{"formula": "SrHg", "sg": "Pm-3m", "case": "Ga substituting for Hg, 1 in 16", "xc": "WC", "remark": "doubtful: it includes the strain energy of another functional's geometry", "substitution energy [eV]": -0.5}
{"formula": "hexagonal LaLi4Rb", "sg": "#191", "xc": "PET-OMat-S (machine-learned potential)", "shear modulus (Hill average) [GPa]": 5.51, "Young's modulus (Hill average) [GPa]": 13.69, "elastic constant C11 [GPa]": 19.59, "elastic constant C12 [GPa]": 6.90, "elastic constant C13 [GPa]": 3.86, "elastic constant C33 [GPa]": 13.54}
{"formula": "hexagonal ordered Hf0.5Zr0.5", "sg": "#187", "case": "neutral Hf vacancy defect (v_Hf), 36-site supercell", "xc": "DFT-PBEsol", "mean outward shift of the defect site's first shell of neighbours [Å]": -0.014, "largest shift of a host atom [Å]": 0.030}
{"formula": "Mg2GeSnN4", "sg": "Pc", "xc": "optB88-vdW", "mean electron mass [m_e]": 0.21}
{"formula": "SnSi2Ge3", "sg": "Cm", "case": "Sb substituting for Ge (next to 2 Si and 2 Sn), under +2.4% of biaxial strain in the (001) plane, 1 in 15", "xc": "DFT (LDA)", "remark": "doubtful: it includes the strain energy of another functional's geometry", "substitution energy [eV]": 0.4}
{"formula": "rhombohedral AlLaO6Y2", "sg": "#146", "case": "substitutional N on the O site (N_O) (next to 1 Al, 1 La and 2 Y), 8.33% N doping", "xc": "DFT-r2SCAN", "net spin moment of the cell [μB]": 1, "largest spin moment on one atom [μB]": 0.535}
{"formula": "orthorhombic ordered AlP0.4As0.6", "sg": "#44", "xc": "DFT-PBEsol", "lattice constant a [Å]": 3.962, "lattice constant b [Å]": 19.80, "lattice constant c [Å]": 5.596, "density [g/cm³]": 3.190, "mean distance to the nearest neighbour [Å]": 2.401, "shortest distance between two atoms [Å]": 2.375}
{"formula": "Ca3Cu2O4Cl2", "sg": "I4/mmm", "case": "(101) surface, 11.5 Å film", "xc": "DFT-PBE", "mean distance to the nearest neighbour [Å]": 2.217, "distance between the film's outermost nuclei [Å]": 11.23, "shortest distance between two atoms [Å]": 1.907}
{"formula": "ε-NTa", "sg": "#189", "case": "(10-10) surface plane, 15.1 Å thick film", "xc": "DFT-PBE", "mean distance to the nearest neighbour [Å]": 2.048, "distance between the film's outermost nuclei [Å]": 13.57, "shortest distance between two atoms [Å]": 1.926}
{"formula": "rhombohedral ordered Ge0.1Si0.9", "sg": "#160", "case": "neutral Ge vacancy defect (v_Ge), 40-site supercell", "xc": "DFT (LDA)", "largest spin moment on one atom [μB]": 0.000}
{"formula": "rhombohedral CNNbTa", "sg": "#166", "xc": "PET-OMAD-S (machine-learned potential)", "lowest optical phonon at the zone centre (negative if imaginary) [cm⁻¹]": 91.73}
{"formula": "3R-AgAlO2", "case": "(11-20) surface plane, 5.8 Å thick film", "xc": "HSE06@PBE", "theoretical band gap [eV]": 2.8, "experiment": "bulk AgAlO2 (3-layer polytype, R-3m): band gap = 3.2 eV (powder, diffuse reflectance)"}
{"formula": "α-Ge3N4", "case": "neutral N vacancy defect (v_N) (site 1 of 4), N-rich limit, 28-atom supercell", "xc": "SevenNet-0 (machine-learned potential)", "defect formation energy [eV]": 2.1}
{"formula": "NbW2S6", "sg": "Cm", "xc": "PBE+D3(BJ)", "volume [Å³/atom]": 18}
{"formula": "rock-salt InN", "sg": "Fm-3m", "case": "(001) surface, 11.6 Å film", "xc": "DFT-PBE", "remark": "doubtful: it includes the strain energy of another functional's geometry", "surface energy [J/m2]": 0.7}
{"formula": "LiGaTaS4", "sg": "Imma", "xc": "DFT-PBE", "density of states within about 0.4 eV of the Fermi level [states/eV per atom]": 0.324}
{"formula": "Sc2GaN3", "sg": "Cmc21", "case": "(100) surface, 16.1 Å film", "xc": "DFT-PBE", "ionization energy [eV]": 2.9}
{"formula": "InAlSO2", "sg": "P1", "xc": "DFT-PBEsol", "remark": "doubtful: the cell and its end members may not have kept one structure", "energy of mixing from InAlO3 and InAlS3 in the R32 structure [meV/atom]": 49.83}
{"formula": "alpha-P2W", "xc": "DFT-PBEsol", "lattice constant a [Å]": 8.466, "lattice constant b [Å]": 3.151, "lattice constant c [Å]": 7.455, "density [g/cm³]": 9.407, "mean distance to the nearest neighbour [Å]": 2.381, "β of the conventional cell [°]": 119.2, "experiment": "a = 8.49, b = 3.162, c = 7.456 Å (alpha, monoclinic OsGe2-type, single crystal, single-crystal X-ray diffraction, on the paper's own axes), density = 9.3 g/cm³ (α)"}
{"formula": "SnGeO4", "sg": "Pmn21", "xc": "DFT-PBE", "lattice constant a [Å]": 3.082, "lattice constant b [Å]": 9.329, "lattice constant c [Å]": 4.632}
{"formula": "trigonal Al3Pt2", "sg": "#164", "case": "(10-10) surface plane, 3.6 Å thick film", "xc": "DFT-PBEsol", "mean distance to the nearest neighbour [Å]": 2.469, "distance between the film's outermost nuclei [Å]": 2.313, "shortest distance between two atoms [Å]": 2.450}
{"formula": "monoclinic C5W6", "sg": "#12", "xc": "DFT-PBEsol", "lowest optical phonon at the zone centre (negative if imaginary) [cm⁻¹]": 101.5}
{"formula": "trigonal AlAs3Ga2", "sg": "#156", "case": "neutral As vacancy defect (v_As) (next to 4 Ga), 24-atom supercell, elemental reference states", "xc": "revPBE", "remark": "doubtful: it includes the strain energy of another functional's geometry", "defect formation energy [eV]": 2.8}
{"formula": "V2AlC MAX phase", "sg": "P63/mmc", "case": "(10-10) surface, 12.5 Å film", "xc": "DFT-PBEsol", "mean distance to the nearest neighbour [Å]": 2.155, "distance between the film's outermost nuclei [Å]": 11.50, "shortest distance between two atoms [Å]": 1.935}